crystal & space group & system & method & remark & volume per atom [Å^3/atom] & lab value \\
\hline
hcp V & P63/mmc & - & EAM (force field) & doubtful: it relaxed to a cell whose proportions differ from the given one's by over 8% & 15 & V (Im-3m): volume 13.72 Å³/atom (diffraction) \\
triclinic C$_{30}$H$_{15}$IN$_{9}$ & P1, no. 1 & external pressure of 2 GPa & r²SCAN+D3(BJ) & doubtful: the cell isn't fully relaxed & 11 & C30H15IN9 (P1) at ambient pressure: volume 12.37 Å³/atom (298 K, diffraction) \\
monoclinic scandium tantalum sulfide (ScTaS$_{4}$) & P2/m, no. 10 & - & r²SCAN+D3(BJ) & - & 21 & - \\
trigonal CdHgSSe & P3m1, no. 156 & - & Stillinger-Weber (force field) & - & 26 & - \\
orthorhombic GeO$_{2}$ (germania) & Pbca, no. 61 & - & MACE-MPA-0 (machine-learned potential) & - & 10 & GeO2 (P42/mnm): volume 9.23 Å³/atom (diffraction) \\
trigonal NiAu$_{2}$In$_{2}$ intermetallic & P$\bar{3}$m1, no. 164 & - & DFT-PBEsol & - & 19 & - \\
tetragonal scandium chromium germanide (ScCr$_{2}$Ge$_{2}$) & I4/mmm, no. 139 & - & DFT-r2SCAN & - & 17 & - \\
cubic Ta (tantalum metal) & Fd$\bar{3}$m, no. 227 & - & MACE-MPA-0 (machine-learned potential) & - & 19 & Ta (P-421m): volume 18.34 Å³/atom (diffraction) \\
tetragonal Hf$_{2}$Ni$_{2}$Au intermetallic & P4/mbm, no. 127 & (100) in-plane biaxial strain of -1% & SG4 & - & 15 & - \\
monoclinic In$_{3}$PAs$_{2}$ & Pm, no. 6 & Pm-ordered, unlike-pair fraction 50% & DFT-r2SCAN & - & 28 & - \\
tetragonal CuAgP$_{2}$N$_{4}$ & I$\bar{4}$, no. 82 & - & DFT-r2SCAN & - & 10 & - \\
tetragonal copper gallium tin selenide (CuGaSnSe$_{4}$) & I$\bar{4}$, no. 82 & (001) in-plane biaxial strain of +2% & PET-OMat-S (machine-learned potential) & - & 26 & - \\
rhombohedral lanthanum nickel cadmium oxide (La$_{2}$NiCdO$_{6}$) & R3, no. 146 & R3-ordered, unlike-pair fraction 71% & PET-MAD-S 1.6+D3(BJ) (machine-learned potential) & - & 13 & - \\
K2MgCl2I2 & I4/mmm & at 1.5 GPa & DFT-HSE06 & - & 30 & - \\
monoclinic Al$_{2}$SSe$_{2}$ & Cc, no. 9 & under uniaxial strain of +0.5% in the [001] direction & DFT-r2SCAN & - & 24 & - \\
tetragonal lanthanum lutetium phosphide (LaLuP$_{2}$) & P4/mmm, no. 123 & P2/m-ordered, unlike-pair fraction 67% & DFT-PBEsol & - & 24 & - \\